Crystal; Symmetry; lab value; Theory; Average electron effective mass [mₑ]
monoclinic Ba6Sc2Ga4O15; No. 13; -; r2SCAN; 0.58
orthorhombic K2CoO3; No. 63; -; r2SCAN+U; 2.70
monoclinic CuAl5Te8; No. 5; -; r2SCAN+rVV10; 0.29
monoclinic Cs4SnSiSe6; No. 8; -; r2SCAN+rVV10; 1.70
orthorhombic RbNaTiS3; No. 63; -; r2SCAN+rVV10; 0.89
orthorhombic Cs2Se; No. 62; -; r2SCAN+rVV10; 0.31
wurtzite InP; P63mc; InP (P63mc): electron mass = 0.078 m_e (nanostructure, along c, magneto-photoluminescence up to 29 T); r2SCAN+rVV10; 0.09
monoclinic CsCePdCl6; No. 5; -; r2SCAN+U; 8.20
orthorhombic FrCeCl5; No. 71; -; r2SCAN+U; 49.00
monoclinic NaZnGaBr4; No. 11; -; r2SCAN+rVV10; 0.64
RbNaTlSb; R3m; -; r2SCAN+rVV10; 0.34
SrCoO3; Pna21; -; r2SCAN+U; 21.00
tetragonal ordered Mg0.5Cd0.5Te; No. 115; -; r2SCAN+rVV10; 0.16
monoclinic ScRhCl6; No. 5; -; r2SCAN+rVV10; 3.90
Li4MgTeO6; C2; -; r2SCAN; 0.68
monoclinic NaAgRe2O8; No. 12; -; r2SCAN+rVV10; 4.20